orthorhombic CuAlSSe [I2₁2₁2₁], (010) in-plane biaxial strain of +3% by r²SCAN -> mean atomic volume 20.3 Å³/atom
scheelite-type CaMoO₄, P = 6 GPa by r²SCAN -> mean atomic volume 12.2 Å³/atom; vs lab value: CaMoO4 (I41/a) at ambient pressure: volume = 12.99 Å³/atom (298 K, diffraction)
tetragonal Y₃Ru₂Sn intermetallic [P4/mmm] by HSE12s+SOC -> density of electronic states g(E) within roughly 0.2 eV on either side of the Fermi level 0.355 states/eV per atom
orthorhombic titanium niobium vanadium silicide Ti₂NbVSi₄ [Pmmm], (010) in-plane biaxial strain of -1.5% by r²SCAN -> a-axis length 3.464 Å, unit-cell edge length b 4.448 Å, c-axis length 7.353 Å, D_calc 5.158 g/cm^3, average nearest-neighbor distance ⟨dNN⟩ 2.505 Å, min. Si–1NN distance 2.481 Å